First-principles data

DFT (PBEsol) gives LaCoGe [P4/nmm, tetragonal] (remark: the magnetic order is undecided) a magnetic moment of 0.1 μB per atom. r2SCAN+rVV10 gives rubidium tribromide [P2₁, monoclinic] a formation energy of -1.0 eV per atom. In the lab, RbBr3 (Pnma) shows a formation enthalpy of -100 kcal/mol, or -1.084 eV/atom (298 K). DFT (r2SCAN) gives RbHgF₃ [Cmce, orthorhombic] a volume of 20 Å³ per atom. In experiments on RbHgF3 (Pm-3m), the volume is 17.86 Å³/atom (diffraction). hybrid DFT (HSE06) predicts that Pb₃TiO₆ [R3, rhombohedral] has a theoretical least direct gap of 2.82 eV and a theoretical band gap with spin-orbit coupling of 2.75 eV. r2SCAN+rVV10 gives KSr₂NF₂ [P3̄m1, trigonal] a static dielectric constant of 14. hybrid DFT (HSE06) gives lithium lanthanum tungstate [P1, triclinic] a theoretical least direct gap of 5.73 eV. DFT (r2SCAN) predicts that K₂Lu₂SnO₆ [Cmcm, orthorhombic] (remark: without LO-TO splitting) has a highest zone-center phonon of 535 cm⁻¹. DFT (r2SCAN) predicts that niobium monohydride [I4̄m2, tetragonal] has a theoretical band gap of 0.0 eV. isotropic Eliashberg theory in PBEsol gives TiAs₂S₂ [R3̄m, rhombohedral] a superconducting temperature by isotropic Eliashberg theory of 0.0 K. DFT (r2SCAN) predicts that Rb₂Pb₄O₇ [P1̄, triclinic] has a formation energy of -1.3 eV per atom. r2SCAN, of the electrons alone, at long wavelengths gives La₂WO₆ [Ccce, orthorhombic] a refractive index of 2.016 and a birefringence of 0.002. DFT (r2SCAN) gives PtSe [P42/mmc] a magnetic moment of 0.0 μB per atom. DFT (r2SCAN) gives L21 MgNi₂Sn a resistivity at 300 K of a square wire 8 nm wide in r2SCAN of 21.0 μΩ cm. DFT (r2SCAN) predicts that PtIn₈Bi₂ [P4/mmm, tetragonal] has a formation energy of -0.1 eV per atom. r2SCAN with spin-orbit coupling predicts that TlSbSe₂ [P2₁/m, monoclinic] has a band gap with spin-orbit coupling in r2SCAN of 0.75 eV. In experiments on TlSbSe2 (monoclinic, P21), the band gap is 0.82 eV (single crystal). DFT (r2SCAN) predicts that NaSnN [P63mc] has a formation energy of -0.2 eV per atom. DFT (r2SCAN) gives CsNbMoO6 [Cc] (no spin) a formation energy of -2.5 eV per atom. DFT (PBEsol) gives tetragonal germanium phosphide a density of 4.92 g/cm³ and a states at Fermi level of 0.20 per eV per atom. Measurements on GeP (I4mm) find a density of 4.9 g/cm³ (tetragonal high-pressure phase (distorted NaCl), quenched, X-ray density). Boltzmann transport at a constant relaxation time (r2SCAN's bands fitted to HSE06's, with spin-orbit coupling) gives yttrium sesquichloride [C2/m, monoclinic] a peak power factor with electrons at 600 K for 10 fs of 27.3 μW/(cm K²), a peak power factor with electrons at 600 K for 10 fs along the best axis of 69.7 μW/(cm K²), a peak power factor with holes at 600 K for 10 fs of 10.7 μW/(cm K²), a peak power factor with holes at 600 K for 10 fs along the best axis of 20.4 μW/(cm K²), a conductivity mass with 10²⁰ electrons per cm³ at 600 K of 2.23 mₑ and a Seebeck coefficient with 10²⁰ electrons per cm³ at 600 K from the bands alone of -339 μV/K. DFT (r2SCAN) predicts that Bi(IO₃)₂Cl [P3, trigonal] has a formation energy of -0.5 eV per atom. DFT (PBEsol) predicts that Li2RhF [R-3m] has a resistivity at 300 K of a square wire 8 nm wide of 14.8 μΩ cm. DFT (r2SCAN) predicts that Ac3Cu2Se2 [R-3m] has a density of 8.08 g/cm³, a cohesive energy of 4.65 eV/atom and a states at Fermi level of 0.726 per eV per atom. DFT (r2SCAN) gives Li2P2S6 [C2/m] a magnetic moment of 0.0 μB per atom. DFT (r2SCAN) gives Nd3TaO7 [C2221] (temperature: 300) a lattice thermal conductivity along c at 300 K by the Boltzmann equation in r2SCAN of 4.21 W/(m K).